CaMg2Bi2 (P-3m1), +1% biaxial strain in the (0001) plane | DFT (PBEsol) | a-axis length 4.781 Å | unit cell dimension c 7.546 Å | volumetric mass density 5.633 g/cm3 | average nearest-neighbour interatomic distance 3.006 Å | shortest center-to-vertex distance in the Mg coordination polyhedron 2.936 Å | distance from Mg to its farthest first-shell neighbor 2.969 Å; vs lab value: unstrained CaMg2Bi2 (Al2CaSi2 type, P-3m1): density 5.8 g/cm³ (direct density measurement); unstrained CaMg2Bi2 (CaAl2Si2 type, trigonal, P-3m1): a = 4.733, c = 7.678 Å (300 K, neutron powder diffraction)
PbZrO3 (Amm2), +1.5% uniaxial strain along [010], other dimensions held | DFT (PBEsol) | minimum optical phonon frequency ω$_{min}$ at the Γ point (imaginary modes negative) -71.14 cm⁻¹
Co$_6$TaW (#187) | EAM (force field) | minimum optical phonon frequency ω$_{min}$ at the Γ point (imaginary modes negative) 41.42 cm⁻¹
α-quartz GeO$_2$ (#152), +2.4% equibiaxial strain in (0001) | HSE06@PBE | calculated energy gap 5.22 eV; vs lab value: unstrained GeO2 (hexagonal, quartz type, P3121): band gap 6.6 eV
NaSH (#57) | TPSS | calculated energy gap 3.47 eV
In$_3$Au (#139) | DFT (PBEsol) | calculated energy gap 0.00 eV
epsilon-TiH$_2$ (#139), +1% equibiaxial strain in (110) | DFT (PBEsol) (remark: without LO-TO splitting) | maximum zone-center phonon frequency (no LO-TO splitting) 1363 cm⁻¹
3R-CuLaO$_2$ | DFT (PBEsol) | volume 17.8 A^3/atom; vs lab value: volume 18.10 Å³/atom (diffraction)
Ni$_3$NCl$_3$ (#221) | DFT (PBEsol) | average DOS within approximately ±0.2 eV of the Fermi level 0.679 states/eV per atom
rocksalt PbTe (#225), external pressure of 3 GPa | RPBE | calculated energy gap 0.79 eV; vs lab value: PbTe (cubic, Fm-3m) at ambient pressure: band gap 0.31 eV (298 K)
ThZnSe3 (thorium zinc selenide) (Cmcm) | DFT (PBEsol) | electron band mass 0.20 m_e
Al$_3$ScO$_6$ (#164), (0001)-plane biaxial strain: -3%, cell clamped out of plane | GLLB-SC | calculated lowest direct band-gap energy E$_{dir}$ 7.603 eV
Sn$_2$GeAl$_5$ (#156) | r2SCAN meta-GGA | heat of formation 0.21 eV atom⁻¹
InAl2N3 (Cmc21), -1% biaxial strain in the (001) plane | r2SCAN meta-GGA | volume 11.7 A^3/atom
Nb$_2$TaC$_3$ (#187) | PET-OMAD-S (machine-learned potential) | minimum optical phonon frequency ω$_{min}$ at the Γ point (imaginary modes negative) 108.5 cm⁻¹
GaAlAsSb (R3m), +1.6% biaxial strain in the (0001) plane | DFT (PBEsol) | minimum optical phonon frequency ω$_{min}$ at the Γ point (imaginary modes negative) 49.16 cm⁻¹
ordered Hg$_{0.5}$Zn$_{0.5}$Se (#156), (10$\bar{1}$0)-plane biaxial strain: +1.6%, cell clamped out of plane | DFT (PBE) | E(ε) − E(0) 4.026 meV atom⁻¹ | ⟨σ$_∥$⟩ (tension positive) 1.686 GPa
VMoP$_2$I$_2$ (#187), external pressure of 0.5 GPa | DFT-LDA (remark: doubtful) | volume 21.1 A^3/atom
FeCoB2 (Pmc21), -3.6% biaxial strain in the (001) plane | DFT (PBEsol) | volume 7.4 A^3/atom
S (P3121), +2.4% biaxial strain in the (11-20) plane, other dimensions held | PBE+D3(BJ) (remark: without LO-TO splitting) | maximum zone-center phonon frequency (no LO-TO splitting) 462 cm⁻¹; vs lab value: unstrained S (orthorhombic (rhombic), Fddd): highest zone-centre phonon 477 cm⁻¹ (100 K, Raman-active Ag internal mode, Raman scattering)
Ni$_2$FeGe (#123), +1% equibiaxial strain in (001) | DFT (PBEsol) (remark: not the ground state) | volume 11.3 A^3/atom
PbSn$_2$Si$_5$ (#8) | GFN1-xTB (tight binding) | Voigt–Reuss–Hill shear modulus 20.84 GPa | VRH Young's modulus 55.42 GPa
spinel Rh$_2$CuSe$_4$, -1.6% equibiaxial strain in (001) | r2SCAN meta-GGA | volumetric mass density 7.208 g/cm3 | average nearest-neighbour interatomic distance 2.404 Å | shortest center-to-vertex distance in the Rh coordination polyhedron 2.475 Å | distance from Rh to its farthest first-shell neighbor 2.487 Å | out-of-plane strain ε$_⊥$ for the (001) orientation 1.713 %
Mo$_2$W (#69), lattice parameters set to NbMo$_2$ values | revTPSS | average DOS within approximately ±0.2 eV of the Fermi level 0.547 states/eV per atom | Fermi-surface average of v$_F$ 7.298 10⁵ m/s
AlSc$_2$GaN$_4$ (#10) | r²SCAN0 | calculated energy gap 3.37 eV
orthorhombic tridymite (SiO2) (C2221), +0.75% uniaxial strain along [100] | DFT (PBE) | distance from Si to its farthest first-shell neighbor 1.627 Å | average lateral strain 0.103 %
2H-AlP | r2SCAN meta-GGA | calculated energy gap 2.30 eV; vs lab value: AlP (F-43m): band gap 2.43 eV
ZrNbTi2Ge2Si6 (C2) | DFT (PBEsol) | average DOS within approximately ±0.4 eV of the Fermi level 0.279 states/eV per atom
Cr$_2$W$_2$ZrHf (#44), +1.6% strain applied along the [010] axis | DFT (PBEsol) | distance from W to its farthest first-shell neighbor 2.678 Å | average lateral strain -0.530 %
NiCo$_4$Si$_{10}$ (#12) | DFT (PBE) | heat of formation -0.46 eV atom⁻¹
TiZrBa$_2$O$_6$ (#99), lattice parameters set to Pb$_2$ZrTiO$_6$ values | DFT-LDA (remark: without LO-TO splitting) | maximum zone-center phonon frequency (no LO-TO splitting) 728 cm⁻¹
SnGe$_2$Te$_3$ (#164), (0001)-plane biaxial strain: +2%, cell clamped out of plane | DFT (PBEsol) | calculated energy gap 0.16 eV